Calculated properties

OFR2 predicts that rock-salt YbSe [Fm-3m] has a lattice parameter a of 5.737 Å. When YbSe (Fm-3m) is measured, a = 5.934 Å. MS2 predicts that AlB2-type MnB$_2$ has a lattice parameter a of 2.978 Å and a cell parameter along the c axis of 3.010 Å. In experiments on it, a = 3.009, c = 3.037 Å (hexagonal). BEEF-vdW predicts that B27 TiSi has a lattice parameter a of 6.519 Å, a lattice parameter b of 3.640 Å and a cell parameter along the c axis of 4.999 Å. Experiment gives it a = 6.55, b = 3.64, c = 4.99 Å (published cell of synthetic TiSi, on the paper's own axes). rVV10 gives rhombohedral TiF$_3$ a lattice parameter a of 5.549 Å and a cell parameter along the c axis of 13.680 Å. In the lab, TiF3 (R-3c) shows a = 5.426, c = 13.634 Å (VF3 type). DFT-r2SCAN predicts that double perovskite AgTlCs2Br6 has a lattice parameter a of 11.158 Å. Experimentally, it has a = 11.08 Å. DFT-PBEsol predicts that antiferroelectric orthorhombic NaNbO$_3$ [No. 57] has a lattice parameter a of 5.497 Å, a lattice parameter b of 5.564 Å and a cell parameter along the c axis of 15.473 Å. Experimentally, it has a = 3.898 Å (perovskite, on the paper's own axes). PBE0 gives Ba$_3$V$_4$O$_{13}$ [No. 15] a lattice parameter a of 15.834 Å, a lattice parameter b of 8.948 Å, a cell parameter along the c axis of 10.296 Å and a β angle of 110.18 °. Measurements on Ba3V4O13 (C2/c) find a = 16.107, b = 8.949, c = 10.171 Å (powder XRD, on the paper's own axes). LAK gives cubanite (CuFe2S3) [Pnma] a lattice parameter a of 6.352 Å, a lattice parameter b of 11.301 Å and a cell parameter along the c axis of 6.573 Å. Experiment gives it a = 6.234, b = 11.12, c = 6.468 Å (X-ray focusing powder camera, on the paper's own axes). rVV10 gives TmAu2 [I4/mmm] a lattice parameter a of 3.729 Å and a cell parameter along the c axis of 9.082 Å. Experiment gives it a = 3.644, c = 8.896 Å (diffraction). PBE0 gives Zn$_3$As$_2$ [No. 137] a lattice parameter a of 8.379 Å and a cell parameter along the c axis of 11.794 Å. Measurements on it find a = 8.34, c = 11.78 Å (D5_9 type). HSE06+D3 gives gamma-Ge3N4 [Fd-3m] a lattice parameter a of 8.134 Å. When Ge3N4 (Fd-3m) is measured, a = 8.213 Å (γ, spinel). DFT (LDA) gives In$_4$Te$_3$ [No. 58] a lattice parameter a of 12.545 Å, a lattice parameter b of 15.157 Å and a cell parameter along the c axis of 4.428 Å. When it is measured, a = 12.756, b = 15.63, c = 4.441 Å (diffraction, on the paper's own axes).